Calculated properties

| Compound | Space group | Case | Functional | Remark | Result | lab value |
|---|---|---|---|---|---|---|
| GaAs:Zn ([Zn] = 10^19.2 cm⁻³, growth temperature 800 °C, anion share 0.94) | - | - | VASP (PBEsol with hybrid band edges) | - | log10 of the holes per cm³ 19.17; log10 of the solubility per cm³ 20.03; supersaturation -0.357 eV | - |
| NpNSe | P4/nmm | - | r2SCAN meta-GGA | - | volume 17.1 Å³/atom | - |
| AcNi$_{4}$In | Cmmm | - | r2SCAN meta-GGA | - | formation energy -0.21 eV/atom | - |
| HfSnO$_{4}$ | Pnc2 | - | r2SCAN meta-GGA | - | net magnetic moment 0.00 μB/atom | - |
| HF with O=C(O)C(F)F, 275 °C, 15000 Pa | - | - | Our DFT code (PBE-D3) | the pressure is the additive's, beside 1,000 Pa of HF | helper's share of the nitride's rate 0.78; helper's saddle energy on oxide 0.01 eV; log10 of the nitride's etch rate in nm/min 0.27; log10 of the selectivity for nitride 3.33 | - |
| CaTaN2 | R-3m | - | DFT (PBE) | - | formation energy -1.22 eV/atom | formation enthalpy -643.7 kJ/mol (powder, high-temperature oxide melt drop solution calorimetry) |
| Li$_{2}$ZrF$_{6}$ (lithium hexafluorozirconate) | P$\bar{3}$1m | - | r2SCAN+rVV10 | - | density 3.75 g/cm³; energy above competing phases 7 meV/atom; cohesive energy 5.34 eV/atom | - |
| Na$_{4}$BaO$_{3}$ | C2/m | - | r2SCAN meta-GGA | - | volume 16.0 Å³/atom | - |
| 8 µm thick, 1×10¹⁶ cm⁻³ doped wurtzite AlGaN$_{2}$ drift region | - | - | VASP (PBE) | - | breakdown voltage 1880 V; log10 of the tunnelling current at breakdown -4.96 A/cm²; holes' ionisation threshold 4.01 eV | - |
| GaInAs2 on Ga3InAs4 at −1% strain, anion first, with Si–Si pairs | - | - | DFT (PBEsol) | - | size of the barrier's strain 2.80 % | - |
| MgSnCl$_{6}$ | R$\bar{3}$ | - | r2SCAN+rVV10 | - | computed band gap 2.89 eV | - |
| WBe$_{12}$ | I4/mmm | (101) slab | r2SCAN meta-GGA | - | surface energy 2.36 J/m2 | - |
| HgTh(AsO$_{4}$)$_{2}$ | I$\bar{4}$ | - | r2SCAN+rVV10, averaged at 300 K | - | mean hole mass 4.27 mₑ | - |
| Tl$_{2}$PdCl$_{4}$ | P4/mmm | - | r2SCAN+rVV10 | - | formation energy -1.02 eV/atom | - |
| SnO (tin monoxide) | I4$_{1}$/a | - | r2SCAN meta-GGA | - | formation energy -1.35 eV/atom | SnO (tetragonal, P4/nmm): formation enthalpy -286 kJ/mol |
| CdTe:P ([P] = 10^16.8 cm⁻³, growth temperature 485 °C, anion share 0.42) | - | - | VASP (PBEsol with hybrid band edges) | - | log10 of the holes per cm³ 16.73; log10 of the solubility per cm³ 16.49; supersaturation 0.0909 eV | - |
| KPt$_{2}$ | P6/mmm | - | DFT (PBE) | - | density 8.62 g/cm³; energy above competing phases 286 meV/atom; cohesive energy 3.88 eV/atom; states at Fermi level 1.35 per eV per atom | - |
| WOSe$_{3}$ | C2/c | (001) slab | r2SCAN+rVV10 | - | surface energy 0.28 J/m2 | - |
| Li$_{2}$PtAl | F$\bar{4}$3m | (111) slab | DFT (PBE) | - | surface energy 0.83 J/m2 | - |
| Ru2ZrSb | I4/mmm | - | r2SCAN meta-GGA | - | computed band gap 0.00 eV | - |
| Th$_{3}$Si$_{5}$Te | Ama2 | - | r2SCAN+rVV10 | - | density 7.71 g/cm³; energy above competing phases 44 meV/atom; cohesive energy 5.84 eV/atom; states at Fermi level 0.33 per eV per atom | - |
| Zn-based ZIF with H at ring position 2 and Cl at ring positions 4 and 5 | - | - | r2SCAN-D4 | - | stiffness under even strain 7.12 GPa; largest sphere that fits 8.25 Å | - |
| 4H-SiC crystal grown in hydrogen (10^−1 bar, 2000 °C, anion share 1) with Al incorporated at 10^20.25 cm⁻³ and then heat-treated at 1200 °C | - | - | HSE06 defect energies in mass action | hydrogen from H2 or its compound with the anion, whichever gives it the lower chemical potential | log10 of the holes per cm³ 19.29; log10 of the compensating charge per cm³ 17.55; supersaturation 0.147 eV | - |
| Pa$_{2}$N$_{2}$Te | P$\bar{3}$m1 | (0001) slab | r2SCAN+rVV10 | - | work function 4.62 eV | - |